Relaxed structures from a DFT study of interstitial C in GeTe (R3m)

They can include metastable forms and reference structures, such as a clean host or a free molecule. Learned potentials proposed many of the starting structures, and made any amorphous part.

A periodic cell (CGe25Te25), relaxed in HSE06:
51
Lattice="0 0 -10.8076 10.4285 6.0209 -3.6025 0 -12.0418 -3.6025" pbc="T T T"
Te 10.38 -3.614 -16.652
Ge 10.303 -1.272 -14.487
Ge 8.342 -4.886 -14.404
Te 2.045 -6.103 -12.951
Te 6.267 -6.078 -12.95
Te 6.18 1.203 -13
Te 10.408 1.162 -12.986
Te 8.382 4.742 -12.997
Te 8.397 -2.54 -12.908
Te 4.145 -2.556 -12.783
Ge 1.87 -10.785 -11.01
Ge 10.353 -3.605 -10.996
Ge 4.154 0.023 -10.956
Ge 4.143 -7.15 -10.913
Ge 2.033 -3.632 -10.851
Ge 8.247 -0.068 -10.894
Ge 6.226 3.553 -10.934
Ge 6.26 -3.67 -10.833
Te 2.018 -8.359 -9.431
Te 8.386 -4.853 -9.409
Te 10.42 -1.251 -9.369
Te 2.093 -1.22 -9.35
Te 6.239 -1.228 -9.378
Te 4.201 2.399 -9.421
Te 8.398 2.376 -9.437
Te 4.194 -4.861 -9.349
Ge 6.419 1.329 -7.547
Ge 0.027 -2.445 -7.367
Ge 2.011 -6.071 -7.252
Ge 6.233 -6.031 -7.312
Ge 8.248 -2.442 -7.315
Ge 8.397 4.798 -7.279
Ge 10.33 1.171 -7.226
Ge 4.1 -9.54 -7.133
Ge 4.161 -2.274 -6.606
Te 4.207 0.788 -5.897
Te 6.353 3.632 -5.873
Te 8.2 -0.059 -5.794
Te 4.2 -7.102 -5.676
Te 6.394 -3.759 -5.694
Te 1.977 -3.738 -5.677
Te 0.156 -0.075 -5.747
Te 10.407 3.532 -5.648
C 4.179 -1.072 -4.95
Ge 2.505 -1.293 -3.792
Ge 8.418 2.431 -3.815
Ge 2.021 -8.476 -3.71
Ge 5.84 -1.225 -3.73
Ge 4.074 -4.947 -3.618
Te 2.145 1.089 -2.232
Ge 0.021 -0.121 -0.081

A periodic cell (CGe25Te25, charge -1, net moment 1 μB), relaxed in DD-RSH-CAM with forces of up to 0.11 eV/Å left:
51
Lattice="0 0 -10.8076 10.4285 6.0209 -3.6025 0 -12.0418 -3.6025" pbc="T T T"
Te 10.366 -3.695 -16.428
Ge 8.369 -4.605 -14.624
Ge 10.322 -1.307 -14.628
Te 2.076 -6.043 -12.944
Te 4.193 -2.373 -12.911
Te 10.423 1.25 -12.868
Te 6.226 -6.045 -12.823
Te 8.357 -2.241 -12.836
Te 6.248 1.237 -12.778
Te 8.321 4.799 -12.029
Ge 4.21 -7.218 -11.1
Ge 4.295 0.045 -11.131
Ge 6.12 -3.647 -10.981
Ge 8.226 0.004 -10.968
Ge 2.062 -3.672 -10.838
Ge 6.076 3.501 -10.821
Te 8.402 -4.766 -9.438
Te 2.116 -8.409 -9.287
Te 4.165 -4.794 -9.349
Te 6.239 -1.204 -9.341
Te 1.986 -1.219 -9.221
Te 4.066 2.342 -9.154
Te 8.31 2.389 -9.22
Ge 6.784 -6.183 -7.605
Ge 0.134 -9.622 -7.522
Ge 6.293 1.226 -7.499
Ge 0.2 -2.5 -7.421
Ge 4.035 -2.459 -7.424
Ge 10.334 1.096 -7.379
Ge 8.327 4.801 -7.442
Ge 1.979 -6.04 -7.317
Ge 2.063 1.188 -7.296
Ge 8.284 -2.41 -7.237
Te 6.204 3.577 -5.814
Te 0.044 -7.228 -5.706
Te 6.299 -3.645 -5.661
Te 4.209 0.014 -5.687
Te 8.365 -0.026 -5.749
Te 4.198 -7.252 -5.572
Te 2.239 -3.692 -5.632
Te 0.026 0.009 -5.599
Ge 8.476 2.933 -4.003
Ge 2.191 -8.355 -3.927
Ge 2.172 -1.103 -3.925
Ge 10.099 5.824 -3.924
Ge 4.119 -4.924 -3.762
Ge 4.052 2.337 -3.778
Ge 6.191 -1.299 -3.715
C 8.41 4.847 -3.318
Te 0.079 -2.387 -2.233
Te 2.083 1.196 -2.187

A periodic cell (CGe25Te25, charge -2), relaxed in DD-RSH-CAM with forces of up to 0.13 eV/Å left:
51
Lattice="0 0 -10.8076 10.4285 6.0209 -3.6025 0 -12.0418 -3.6025" pbc="T T T"
Te 10.362 -3.512 -16.576
Te 8.368 -7.189 -16.453
Ge 8.39 -4.809 -14.41
Ge 10.427 -1.26 -14.442
Te 4.235 -9.581 -12.958
Te 2.124 -5.964 -12.939
Te 6.341 -5.976 -12.87
Te 8.444 -2.381 -12.844
Te 6.378 1.291 -12.763
Te 4.14 -2.438 -12.728
Ge 1.928 -10.674 -11.038
Ge 10.34 -3.57 -10.961
Ge 4.166 0.014 -10.953
Ge 4.195 -7.285 -10.919
Ge 6.25 -3.66 -10.903
Ge 2.011 -3.578 -10.925
Ge 8.347 0.032 -10.944
Ge 6.276 3.624 -10.944
Ge 8.304 -7.243 -10.849
Te 4.21 -4.907 -9.37
Te 2.088 -1.182 -9.352
Te 6.32 -1.15 -9.354
Te 8.451 2.484 -9.383
Te 2.179 -8.42 -9.327
Te 8.398 -4.791 -9.339
Te 0.029 -4.795 -9.25
Ge 6.442 1.329 -7.537
Ge 4.219 -2.606 -7.433
Ge 0.05 -2.369 -7.403
Ge 8.293 -2.337 -7.319
Ge 2.103 -5.961 -7.207
Ge 6.202 -5.975 -7.229
Ge 10.386 1.202 -7.245
Te 4.187 0.024 -6.43
Te 0.068 -7.148 -5.663
Te 2.2 -3.522 -5.716
Te 6.293 -3.517 -5.724
Te 0.124 0.071 -5.717
Te 8.359 0.052 -5.734
Te 6.292 3.623 -5.732
Te 4.232 -7.121 -5.634
Te 2.026 -10.825 -5.523
C 4.139 0.004 -4.329
Ge 4.15 -4.886 -3.751
Ge 2.028 -8.386 -3.697
Ge 2.447 -0.977 -3.696
Ge 5.785 -0.969 -3.67
Ge 4.119 1.916 -3.671
Ge 8.472 2.499 -3.725
Ge 10.407 5.958 -3.722
Te 0.013 -2.384 -1.974

A periodic cell (CGe25Te25, charge -3, net moment 1 μB), relaxed in DD-RSH-CAM:
51
Lattice="0 0 -10.8076 10.4285 6.0209 -3.6025 0 -12.0418 -3.6025" pbc="T T T"
Te 10.315 -3.69 -16.383
Ge 10.39 -1.259 -14.74
Ge 8.322 -4.592 -14.635
Te 2.03 -6.075 -12.835
Te 6.181 -6.052 -12.752
Te 4.162 -2.401 -12.822
Te 6.232 1.194 -12.751
Te 10.388 1.209 -12.797
Te 8.306 -2.301 -12.743
Te 8.345 4.812 -12.046
Ge 4.291 0.014 -11.164
Ge 4.197 -7.222 -11.107
Ge 8.363 0.044 -11.098
Ge 2.218 -3.631 -10.988
Ge 6.173 -3.559 -11.042
Ge 6.105 3.519 -10.873
Te 8.382 -4.77 -9.4
Te 4.1 -4.816 -9.259
Te 2.078 -8.429 -9.237
Te 1.967 -1.268 -9.176
Te 6.186 -1.231 -9.231
Te 4.075 2.346 -9.113
Te 8.283 2.349 -9.149
Ge 6.777 -6.208 -7.618
Ge 0.126 -9.635 -7.529
Ge 2.036 -5.95 -7.459
Ge 4.108 -2.425 -7.535
Ge 6.277 1.218 -7.505
Ge 8.349 4.815 -7.482
Ge 0.187 -2.549 -7.429
Ge 8.396 -2.293 -7.39
Ge 2.073 1.195 -7.364
Te 8.315 -0.074 -5.658
Te 6.162 3.553 -5.735
Te 0.007 -7.241 -5.616
Te 6.25 -3.66 -5.593
Te 4.173 -0.014 -5.637
Te 4.156 -7.248 -5.545
Te 2.165 -3.709 -5.538
Te 0.009 0 -5.54
Ge 2.162 -8.342 -3.96
Ge 8.444 2.946 -4.015
Ge 10.1 5.827 -3.956
Ge 4.222 -4.826 -3.893
Ge 6.298 -1.289 -3.856
Ge 2.15 -1.104 -3.928
Ge 0.007 -4.922 -3.836
Ge 4.044 2.33 -3.832
C 8.409 4.851 -3.346
Te 0.066 -2.405 -2.194
Te 2.081 1.195 -2.121

A periodic cell (CGe25Te25, charge +2), relaxed in DD-RSH-CAM with forces of up to 0.12 eV/Å left:
51
Lattice="0 0 -10.8076 10.4285 6.0209 -3.6025 0 -12.0418 -3.6025" pbc="T T T"
Ge 8.011 -4.725 -14.628
Ge 6.275 -1.281 -14.426
Te 6.144 -6.006 -13.022
Te 6.342 1.193 -12.96
Te 8.34 4.816 -13.044
Te 0.045 -9.67 -12.894
Te 2.075 -5.947 -12.945
Te 8.487 -2.536 -12.921
Te 4.25 -2.403 -12.943
Ge 6.223 -3.601 -11.002
Ge 10.345 3.277 -11.029
Ge 0.02 -7.382 -10.932
Ge 4.126 -7.181 -10.907
Ge 8.316 -0.086 -10.862
Ge 6.131 3.54 -10.919
Ge 2.075 -3.521 -10.841
Ge 4.156 -0.067 -10.816
Ge 8.265 -7.267 -10.66
Ge 1.971 -10.902 -10.28
Te 0.015 -4.864 -9.454
Te 8.489 -4.811 -9.45
Te 4.205 -4.76 -9.427
Te 8.298 2.308 -9.424
Te 4.148 2.396 -9.369
Te 9.629 5.56 -9.42
Te 6.139 -8.495 -9.297
Te 6.312 -1.246 -9.339
Te 2.072 -1.143 -9.289
Te 2.153 -8.289 -9.242
C 0.855 -11.543 -8.626
Ge 0.267 -9.928 -7.392
Ge 10.423 1.18 -7.401
Ge 6.236 -6.023 -7.337
Ge 4.053 -2.316 -7.328
Ge 6.279 1.142 -7.305
Ge 4.273 -9.574 -7.222
Ge 2.03 -5.967 -7.221
Ge 8.418 -2.459 -7.239
Te 6.229 -3.573 -5.855
Te 4.203 -7.142 -5.755
Te 8.414 0.005 -5.829
Te 0.041 -7.156 -5.739
Te 2.047 -3.425 -5.722
Te 4.327 -0.008 -5.64
Ge 1.961 -0.816 -3.798
Ge 4.084 -4.793 -3.66
Ge 8.329 2.39 -3.736
Ge 10.382 5.993 -3.734
Ge 2.023 -8.408 -3.611
Te 0.077 -2.278 -2.251
Te 2.266 1.309 -1.995

A periodic cell (CGe25Te25, charge +4), relaxed in DD-RSH-CAM with forces of up to 0.13 eV/Å left:
51
Lattice="0 0 -10.8076 10.4285 6.0209 -3.6025 0 -12.0418 -3.6025" pbc="T T T"
Ge 8.322 -4.808 -14.408
Te 8.423 4.859 -13.383
Te 0.104 -9.492 -12.9
Te 2.088 -5.981 -12.911
Te 6.282 -6.008 -12.896
Te 4.188 -2.396 -12.908
Te 8.385 -2.405 -12.908
Te 6.332 1.213 -12.939
Ge 6.031 -3.611 -10.986
Ge 4.096 -7.23 -10.867
Ge 10.407 -3.716 -10.867
Ge 2.001 -3.575 -10.882
Ge 6.234 3.598 -10.869
Ge 0.024 -7.182 -10.753
Ge 8.315 -0.07 -10.839
Ge 4.313 0.004 -10.84
Ge 0.73 0.418 -10.786
Te 4.132 -4.787 -9.375
Te 4.266 2.46 -9.351
Te 2.11 -8.406 -9.259
Te 0.016 -4.749 -9.312
Te 2.263 -1.186 -9.294
Te 6.295 -1.222 -9.31
Te 8.37 2.421 -9.296
Te 8.451 -5.004 -9.222
Ge 10.314 1.011 -7.38
Ge 8.176 4.717 -7.413
Ge 6.126 -5.972 -7.347
Ge 8.333 -2.505 -7.28
Ge 6.219 1.14 -7.265
Ge 2.04 -6.018 -7.233
Ge 0 -2.435 -7.201
Ge 2.096 1.21 -7.15
Ge 4.222 -2.415 -7.147
Te 8.353 -0.054 -5.773
Te 0.021 -7.219 -5.702
Te 4.22 -7.169 -5.733
Te 2.112 -3.583 -5.704
Te 6.329 -3.639 -5.712
Te 0.034 0.015 -5.67
Te 4.205 0.008 -5.66
Te 6.204 3.58 -5.747
Te 10.324 3.792 -5.622
C 9.558 5.514 -4.336
Ge 1.983 -1.175 -3.667
Ge 8.324 2.264 -3.746
Ge 4.395 2.535 -3.746
Ge 2.16 -8.312 -3.636
Ge 4.097 -4.806 -3.634
Ge 6.24 -1.251 -3.632
Te 2.097 1.207 -2.122

A periodic cell (CGe25Te25, charge +1, net moment 1 μB), relaxed in DD-RSH-CAM with forces of up to 0.10 eV/Å left:
51
Lattice="0 0 -10.8076 10.4285 6.0209 -3.6025 0 -12.0418 -3.6025" pbc="T T T"
Te 10.378 -3.516 -16.483
Te 8.343 -7.174 -16.431
Ge 8.313 -4.922 -14.482
Ge 6.672 -0.972 -14.525
Ge 4.073 -4.867 -14.359
Ge 10.039 -0.974 -14.393
Ge 8.355 1.946 -14.402
Te 4.087 -9.618 -13.014
Te 1.976 -6.037 -12.89
Te 6.244 -6.034 -12.94
Te 4.116 -2.437 -12.865
Te 8.296 -2.432 -12.767
Te 6.211 1.179 -12.774
Ge 6.169 -3.653 -10.889
Ge 10.39 -3.627 -10.864
Ge 2.201 -3.544 -10.944
Ge 4.098 -0.054 -10.893
Ge 8.307 -0.024 -10.931
Ge 6.225 3.583 -10.86
Ge 10.39 3.63 -10.866
Ge 4.124 -7.308 -10.787
Te 8.314 -4.895 -9.416
Te 6.215 -1.226 -9.377
Te 0.016 -12.013 -9.28
Te 4.159 -4.869 -9.303
Te 2.032 -1.181 -9.304
Te 8.367 2.401 -9.34
Te 2.133 -8.448 -9.23
Te 0.081 -4.768 -9.141
Ge 8.293 -2.735 -7.387
Ge 5.95 1.327 -7.391
Ge 4.068 -9.61 -7.275
Ge 2.087 -6.067 -7.267
Ge 4.205 -2.392 -7.34
Ge 8.291 4.666 -7.303
Ge 6.238 -6.024 -7.204
Ge 10.328 -6.026 -7.178
Ge 2.077 1.189 -7.201
Te 8.308 -0.023 -6.475
Te 2.145 -3.58 -5.79
Te 2.062 -10.84 -5.736
Te 0.008 -7.194 -5.735
Te 4.202 -7.218 -5.678
Te 6.259 -3.576 -5.733
Te 4.208 -0.008 -5.732
Te 6.304 3.531 -5.679
Te 10.356 3.538 -5.684
C 8.393 0.018 -4.409
Ge 0.166 -4.721 -3.911
Ge 1.935 -8.399 -3.699
Ge 1.992 -1.267 -3.554

A periodic cell (CGe25Te25, charge +3, net moment 1 μB), relaxed in DD-RSH-CAM with forces of up to 0.15 eV/Å left:
51
Lattice="0 0 -10.8076 10.4285 6.0209 -3.6025 0 -12.0418 -3.6025" pbc="T T T"
Ge 6.235 -8.428 -14.421
Ge 8.306 -4.76 -14.446
Ge 8.332 1.683 -14.436
Te 8.344 4.782 -13.394
Te 0.021 -9.61 -12.965
Te 4.184 -9.609 -12.938
Te 2.115 -5.989 -12.893
Te 6.262 -5.98 -12.923
Te 4.157 -2.389 -12.941
Te 8.366 -2.424 -12.937
Te 6.23 1.151 -12.886
Ge 8.388 -7.108 -11.051
Ge 2.123 -10.804 -10.869
Ge 0.037 -7.328 -10.864
Ge 4.08 -7.087 -10.923
Ge 6.199 -3.553 -10.9
Ge 2.028 -3.507 -10.912
Ge 4.137 0.011 -10.841
Ge 8.307 0.014 -10.805
Te 0.065 -4.854 -9.352
Te 4.119 -4.731 -9.39
Te 8.368 -4.736 -9.391
Te 0.033 -12.015 -9.309
Te 2.153 -8.372 -9.332
Te 2.093 -1.124 -9.329
Te 6.252 -1.147 -9.319
Te 8.358 2.428 -9.299
Ge 6.118 -5.922 -7.358
Ge 8.316 -2.577 -7.352
Ge 0.005 -9.556 -7.277
Ge 4.178 -9.576 -7.286
Ge 6.252 1.251 -7.291
Ge 2.1 -6.027 -7.189
Ge 0.014 -2.397 -7.228
Ge 4.137 -2.367 -7.234
Ge 10.396 1.297 -7.249
Te 2.142 -10.767 -5.781
Te 6.282 -3.614 -5.754
Te 8.359 -0.01 -5.771
Te 0.027 -7.165 -5.707
Te 4.207 -7.176 -5.738
Te 2.096 -3.551 -5.703
Te 4.174 0.027 -5.694
Te 6.47 3.699 -5.685
Te 10.306 3.733 -5.694
C 8.345 3.515 -4.387
Ge 0.092 -11.933 -3.758
Ge 2.055 -8.384 -3.669
Ge 2.107 -1.099 -3.742
Ge 4.127 -4.794 -3.63
Ge 6.183 -1.269 -3.63

A periodic cell (CGe25Te25, charge -4), relaxed in DD-RSH-CAM:
51
Lattice="0 0 -10.8076 10.4285 6.0209 -3.6025 0 -12.0418 -3.6025" pbc="T T T"
Te 10.315 -3.678 -16.399
Ge 10.378 -1.254 -14.69
Ge 8.3 -4.583 -14.643
Te 2.058 -6.048 -12.872
Te 4.179 -2.401 -12.852
Te 6.176 -6.046 -12.769
Te 8.325 -2.285 -12.767
Te 6.237 1.188 -12.771
Te 10.417 1.221 -12.842
Te 8.351 4.816 -12.041
Ge 4.176 -7.215 -11.104
Ge 4.302 -0.008 -11.148
Ge 8.36 0.027 -11.058
Ge 6.141 -3.557 -11.03
Ge 2.202 -3.629 -10.944
Ge 6.103 3.518 -10.868
Te 8.377 -4.766 -9.412
Te 2.08 -8.42 -9.252
Te 4.111 -4.81 -9.261
Te 6.223 -1.221 -9.27
Te 1.976 -1.274 -9.193
Te 8.286 2.344 -9.167
Te 4.073 2.346 -9.124
Ge 6.766 -6.202 -7.606
Ge 0.107 -9.625 -7.524
Ge 4.109 -2.436 -7.487
Ge 6.275 1.196 -7.502
Ge 8.336 4.807 -7.462
Ge 2.026 -5.968 -7.438
Ge 0.186 -2.57 -7.438
Ge 10.423 1.07 -7.427
Ge 8.393 -2.309 -7.343
Ge 2.069 1.191 -7.341
Te 6.17 3.556 -5.753
Te 8.324 -0.065 -5.66
Te 4.182 -0.015 -5.652
Te 0.015 -7.227 -5.645
Te 4.153 -7.24 -5.566
Te 2.189 -3.7 -5.563
Te 6.274 -3.64 -5.638
Te 0.015 0.003 -5.549
Ge 8.445 2.932 -4.003
Ge 10.091 5.822 -3.955
Ge 2.148 -8.322 -3.944
Ge 4.209 -4.821 -3.853
Ge 2.151 -1.124 -3.924
Ge 6.278 -1.29 -3.836
Ge 4.042 2.329 -3.787
C 8.399 4.844 -3.345
Te 0.065 -2.411 -2.206
Te 2.076 1.194 -2.128

A periodic cell (CGe25Te25, net moment 2 μB), relaxed in DD-RSH-CAM with forces of up to 0.12 eV/Å left:
51
Lattice="0 0 -10.8076 10.4285 6.0209 -3.6025 0 -12.0418 -3.6025" pbc="T T T"
Te 10.374 -3.617 -16.649
Ge 10.294 -1.257 -14.482
Ge 4.109 -4.919 -14.398
Ge 8.351 -4.891 -14.425
Te 6.232 1.102 -13.022
Te 8.383 4.766 -12.975
Te 2.055 -6.093 -12.944
Te 6.305 -6.101 -12.928
Te 8.36 -2.506 -12.901
Te 10.381 1.171 -12.933
Te 4.127 -2.543 -12.752
Ge 1.87 -10.752 -11.019
Ge 10.355 -3.604 -11
Ge 4.169 0.015 -10.964
Ge 4.132 -7.148 -10.907
Ge 6.258 -3.665 -10.852
Ge 2.006 -3.632 -10.885
Ge 8.272 -0.06 -10.91
Ge 6.24 3.544 -10.923
Te 2.028 -8.348 -9.408
Te 8.4 -4.85 -9.376
Te 6.245 -1.211 -9.361
Te 10.426 -1.243 -9.365
Te 4.191 2.4 -9.409
Te 8.412 2.387 -9.423
Te 4.188 -4.844 -9.329
Te 2.111 -1.221 -9.328
Ge 6.407 1.327 -7.551
Ge 0.045 -2.447 -7.395
Ge 2.035 -6.078 -7.289
Ge 6.223 -6.034 -7.339
Ge 8.241 -2.425 -7.326
Ge 8.382 4.803 -7.28
Ge 10.314 1.142 -7.218
Ge 4.138 -9.574 -7.078
Ge 4.161 -2.302 -6.67
Te 4.183 0.828 -5.88
Te 0.133 -0.063 -5.752
Te 6.326 3.647 -5.838
Te 4.202 -7.098 -5.672
Te 2.009 -3.755 -5.662
Te 6.378 -3.754 -5.664
Te 8.187 -0.052 -5.744
C 4.161 -1.066 -5.014
Ge 2.458 -1.3 -3.857
Ge 2.014 -8.494 -3.752
Ge 5.82 -1.314 -3.802
Ge 8.427 2.438 -3.83
Te 2.132 1.119 -2.208
Te 0.012 -2.495 -2.063
Ge 0.018 -0.128 -0.073

A periodic cell (CGe25Te25), relaxed in DD-RSH-CAM:
51
Lattice="0 0 -10.8076 10.4285 6.0209 -3.6025 0 -12.0418 -3.6025" pbc="T T T"
Te 10.378 -3.605 -16.638
Ge 10.294 -1.273 -14.506
Ge 8.338 -4.894 -14.414
Te 6.195 1.204 -12.98
Te 10.411 1.168 -12.962
Te 8.386 4.746 -12.975
Te 2.046 -6.091 -12.927
Te 6.275 -6.077 -12.924
Te 8.386 -2.535 -12.895
Te 4.141 -2.545 -12.766
Ge 1.877 -10.8 -11.026
Ge 10.359 -3.606 -11.001
Ge 4.152 0.024 -10.966
Ge 6.23 3.551 -10.952
Ge 4.141 -7.156 -10.916
Ge 6.26 -3.68 -10.854
Ge 2.036 -3.637 -10.872
Ge 8.243 -0.065 -10.912
Te 2.02 -8.356 -9.408
Te 8.391 -4.854 -9.387
Te 6.237 -1.226 -9.367
Te 4.205 2.406 -9.407
Te 8.409 2.38 -9.425
Te 4.199 -4.864 -9.328
Te 2.101 -1.217 -9.327
Te 10.422 -1.243 -9.348
Ge 6.41 1.316 -7.584
Ge 0.025 -2.441 -7.398
Ge 2.006 -6.075 -7.277
Ge 6.235 -6.035 -7.35
Ge 8.243 -2.44 -7.332
Ge 8.391 4.795 -7.294
Ge 10.327 1.166 -7.243
Ge 4.09 -9.54 -7.135
Ge 4.156 -2.279 -6.625
Te 4.214 0.792 -5.895
Te 6.355 3.623 -5.853
Te 8.201 -0.053 -5.78
Te 4.207 -7.1 -5.669
Te 6.394 -3.762 -5.684
Te 1.981 -3.739 -5.663
Te 0.161 -0.072 -5.724
Te 10.427 3.539 -5.631
C 4.172 -1.082 -4.962
Ge 2.482 -1.299 -3.81
Ge 5.85 -1.237 -3.756
Ge 8.408 2.428 -3.824
Ge 2.013 -8.475 -3.733
Ge 4.071 -4.935 -3.623
Te 2.132 1.104 -2.199
Ge 0.024 -0.125 -0.092
